DFT results

[r²SCAN] ordered Hf0.5Zr0.5O2 (space group I4_1md), neutral O vacancy (site 3 of 5), 48 atoms per supercell: computed largest gap near E_F = 2.869 eV, computed HOMO-LUMO energy gap ΔE_HL = 1.532 eV
[PBEsol+SOC] As2O6Ra (space group P-31m), neutral O vacancy, 27 atoms per supercell: computed largest gap near E_F = 1.601 eV, computed HOMO-LUMO energy gap ΔE_HL = 1.601 eV
[B1WC] Pd3AgS4 (space group P42/m), neutral S interstitial, 32-atom cell (remark: doubtful): computed largest gap near E_F = 0.273 eV, computed HOMO-LUMO energy gap ΔE_HL = 0.000 eV
[evGW@r2SCAN] CrLiO4Rb (space group P6_3), Hg at the Li position, 1 out of 6 (remark: doubtful): computed largest gap near E_F = 3.031 eV
[HSE06] In2Ga2Al3As7 (space group Cm): computed largest gap near E_F = 1.133 eV, computed HOMO-LUMO energy gap ΔE_HL = 1.133 eV
[GGA-PBEsol] monoclinic Cu2S3Si, vanadium at the Si position, V doping level: 12.5% (remark: doubtful): computed largest gap near E_F = 0.378 eV [measured: undoped Cu2S3Si (Cc): band gap = 2.56 eV (powder)]
[HISS] InS3YZn (space group Cmcm), neutral Y-on-Zn antisite defect, 36 atoms per supercell (remark: doubtful): computed largest gap near E_F = 0.812 eV
[B3LYP] antiperovskite Ba3OSn (space group Pm-3m): computed largest gap near E_F = 0.576 eV, computed HOMO-LUMO energy gap ΔE_HL = 0.576 eV
[HSE06] ordered GaP0.5Sb0.5 (space group I-42d), As at the P position, 1 out of 10: computed largest gap near E_F = 1.548 eV, computed HOMO-LUMO energy gap ΔE_HL = 1.548 eV
[HSE06] ordered CdS0.75Se0.25 (space group P-4m2): computed largest gap near E_F = 1.867 eV, computed HOMO-LUMO energy gap ΔE_HL = 1.867 eV
[HSE06] Pb3S4Sn (space group Pm), neutral Sn interstitial, 32 atoms per supercell: computed largest gap near E_F = 0.525 eV, computed HOMO-LUMO energy gap ΔE_HL = 0.000 eV
[HSE06] K4O5Rh (space group I4), Pd at the Rh position, 1 out of 4: computed largest gap near E_F = 1.467 eV, computed HOMO-LUMO energy gap ΔE_HL = 1.467 eV, maximum spin magnetic moment on a single atom = 1.313 μ_B